Computed values

H4 Na2 Pt1 [P4/mmm, tetragonal] by HSE06 -> enthalpy of formation -0.43 eV per atom
I1 Li5 Te2 [P3m1, trigonal] by HSEsol -> enthalpy of formation -1.19 eV per atom
Cl6 Na2 Pt1 [Fm-3m, cubic] by HSE06 -> calculated E_gap 2.96 eV
Co1 S4 Ti1 V1 [Cm, monoclinic] by r2SCAN -> max. atomic moment 2.05 μ_B, saturation magnetisation μ_0M_s 0.00 T, energy of the lowest non-ferromagnetic order relative to the ferromagnetic state -82 meV per magnetic atom
Ag2 Se11 Zr5 [C2/m, monoclinic] by r2SCAN+rVV10 -> average volume per atom 24.6 Å^3/atom
Bi3 Br6 Y5 [P31m, trigonal] by PBE -> net magnetic moment μ 0.00 μ_B/atom
Ga1 Nb5 Sn2 [I4/mcm, tetragonal] by PBE -> average volume per atom 18.6 Å^3/atom [experiment: volume = 18.13 Å³/atom (diffraction)]
Y4Ru5Ir3B8 [C2] by PBE -> average volume per atom 14.5 Å^3/atom